First-principles data

[optB88-vdW] CaAgBr₄ [I4/mcm, no. 140]: V/N = 29.1 Å^3/atom
[SevenNet-l3i5 (machine-learned potential)] Rb₂K₂CdBi₂ [R3̄m, no. 166]: V/N = 51.9 Å^3/atom
[SevenNet-l3i5 (machine-learned potential)] PtAgF₆ [R3̄, no. 148], initial space group P1̄: V/N = 15.3 Å^3/atom
[r2SCAN meta-GGA] La₅SbBi₄ [I4/m, no. 87]: V/N = 36.5 Å^3/atom
[r2SCAN+D3(BJ)] TiS₂ [R3̄m, no. 166], 1 GPa: V/N = 20.2 Å^3/atom; vs experimental value: TiS2 (C2/m) at ambient pressure: volume 39.12 Å³/atom (diffraction)
[MACE-MPA-0 (machine-learned potential)] CoNi₂Pd [P4/mmm, no. 123], -2% (001) biaxial strain: V/N = 12.0 Å^3/atom
[MACE-MPA-0 (machine-learned potential)] UCoAs₂ [P4/nmm, no. 129]: V/N = 17.8 Å^3/atom; vs experimental value: volume 17.95 Å³/atom (diffraction)
[SevenNet-0 (machine-learned potential)] LiBi2NbO6 [P21/c]: V/N = 13.2 Å^3/atom
[r2SCAN meta-GGA] CoCuAl₂ [Cmme, no. 67]: V/N = 12.1 Å^3/atom
[r2SCAN meta-GGA] Sn₆SiC [P3m1, no. 156]: V/N = 28.3 Å^3/atom
[r2SCAN meta-GGA] MnRhNiGa [Pmmm, no. 47]: V/N = 13.0 Å^3/atom
[PET-OMAD-S (machine-learned potential)] Rh₂B [Pnnm, no. 58], 4 GPa: V/N = 11.5 Å^3/atom